First-principles data

compound  symmetry  system  functional  remark  result  observed
AlB7N8  Cm  -  mBJ  -  calculated band-gap energy 3.24 eV  -
Hf4Al3C6  P63/mmc  -  PBEsol  -  DOS near EF (about ±0.4 eV) 0.084 states/eV per atom  -
Na2NiO2  I4/mmm  -  AM05  -  lowest q = 0 optical phonon frequency ν_opt (minus sign if imaginary) 124.0 1/cm  -
Ni3Sb  Pmmn  -  PBE  -  calculated band-gap energy 0.00 eV  -
RbInCuN2  P-4m2  -  LDA  -  atomic volume 18.6 A^3/atom  -
CeZr  R-3m  -  PBEsol  -  lattice parameter a 3.207 Å; lattice constant c 16.11 Å; mass density 8.032 g/cc; mean NN distance 3.207 Å; shortest Ce–neighbor distance in the first coordination shell 3.207 Å; longest center-to-vertex distance in the Ce coordination polyhedron 3.261 Å  -
CrBiMoSb3  Pm  uniaxially strained by +2.4% along [100]  PBEsol  -  lattice parameter a 6.327 Å; unit-cell edge length b 3.221 Å; lattice constant c 6.920 Å; mass density 8.508 g/cc; mean NN distance 2.731 Å; shortest Mo–neighbor distance in the first coordination shell 2.704 Å  -
ordered NaMnAs0.5Sb0.5  P4mm  uniaxially strained by -2.4% along [110]  PET-OMat-S (machine-learned potential)  doubtful: it relaxed to a cell whose proportions differ from the given one's by over 8%  energy difference ΔE with respect to the unstrained lattice 2.406 meV atom⁻¹; applied uniaxial stress (σ > 0 for tension) -1.699 GPa  -
barium cuprate (BaCuO2)  Cmmm  -  MACE-MPA-0 (machine-learned potential)  without LO-TO splitting  top zone-centre optical mode 474 1/cm  -
KBSe2  Cm  5 GPa  PBEsol  -  lattice parameter a 10.44 Å; unit-cell edge length b 3.240 Å; lattice constant c 5.623 Å; mass density 4.116 g/cc; mean NN distance 2.169 Å  -
Fe3Rh  Fm-3m  -  WC  doubtful: it includes the strain energy of another functional's geometry  formation energy from the elements 0.03 eV atom⁻¹  -
In2TeSe  R3m  -  PBE+D3  -  atomic volume 33.4 A^3/atom  -
Pb4Zr2Sb2O13  Imm2  uniaxially strained by -2.4% along [100]  PBE0@PBE  -  calculated band-gap energy 3.22 eV  -
HfVCl8  P2  -  PBE+D3(BJ)  -  avg. NN distance at the V site (6 neighbors) 2.339 Å  -
arsenic sulfoiodide (AsSI)  Pnma  ε_biax = -2% in the (001) plane  rev-vdW-DF2  -  atomic volume 26.4 A^3/atom  -
aluminum thiophosphate (AlPS4)  P-42c  ε_biax = +0.8% in the (001) plane  PBE+D3(BJ)  doubtful  lattice constant c 8.565 Å  -
Mg3Hg3Se5S  Cm  ε_biax = +0.5% in the (001) plane  PBE  -  effective mass of electrons 0.05 m_e  -
Pb2ZrSnO6  Cm  +2.4% biaxial strain in the (001) plane  PBEsol  -  lattice parameter a 8.474 Å; unit-cell edge length b 8.400 Å; lattice constant c 4.081 Å; mass density 8.236 g/cc; mean NN distance 2.113 Å; shortest O–neighbor distance in the first coordination shell 1.990 Å  -
Ga4P2AsSb  Pmm2  -  SevenNet-l3i5 (machine-learned potential)  -  lowest q = 0 optical phonon frequency ν_opt (minus sign if imaginary) 60.34 1/cm  -
Hf2Si2SO7  Cm  -  r²SCAN  -  lattice parameter a 9.237 Å; unit-cell edge length b 6.537 Å; lattice constant c 6.075 Å; mass density 6.398 g/cc; mean NN distance 1.741 Å; ∠(a, c) of the conventional cell 128.0 °  -
La2Ag4MgIn  P4/mmm  -  r²SCAN  -  formation energy from the elements -0.32 eV atom⁻¹  -
WSSe  Cm  ε_biax = +0.8% in the (100) plane  PBE+D3(BJ)  -  calculated lowest direct bandgap 1.237 eV  WSSe (alloy, P63/mmc): optical gap = 1.77 eV (1 layer, micro-photoluminescence peak)
B1 indium(III) nitride  -  -  PBEsol  without LO-TO splitting  top zone-centre optical mode 277 1/cm  InN (F-43m): highest zone-centre phonon = 457 cm⁻¹ (film, Raman scattering)
18R-zinc(II) sulfide  -  uniaxially strained by -1% along [0001]  WC  -  effective mass of electrons 0.17 m_e  unstrained ZnS (hexagonal (C6v)): electron mass = 0.28 m_e (single crystal)
lithium selenate (Li2SeO4)  Cmcm  lattice fixed to that of Li2SO4  PBE  -  effective mass of electrons 0.78 m_e  -
CuCrSnS4  Imma  -  PBEsol  -  calculated lowest direct bandgap 0.418 eV  CuCrSnS4 (cubic, Fd-3m): band gap = 0.9 eV
PdNiSi2  Pmm2  -  LDA  doubtful: it includes the strain energy of another functional's geometry  formation energy from the elements -0.53 eV atom⁻¹  -
CdPbO2  -  nanosheet  PBE  -  directionally averaged hole effective mass (harmonic mean) 0.592 m_e  -
ordered Ga0.2Al0.8As  Imm2  -  PBEsol+D3  doubtful: it includes the strain energy of another functional's geometry  formation energy from the elements -0.40 eV atom⁻¹  -
cubic perovskite lead zirconium oxide  -  -  PBE  without LO-TO splitting  top zone-centre optical mode 517 1/cm  -
magnesium metastannate (MgSnO3)  P4mm  -  LDA  -  formation energy from the elements -2.09 eV atom⁻¹  -
L12 Ni3Fe  Pm-3m  -  PBE  -  Debye temperature (elastic) 502.0 K  Ni3Fe (phase not stated): Debye temperature = 400 K (calorimetric, approximate value, specific heat)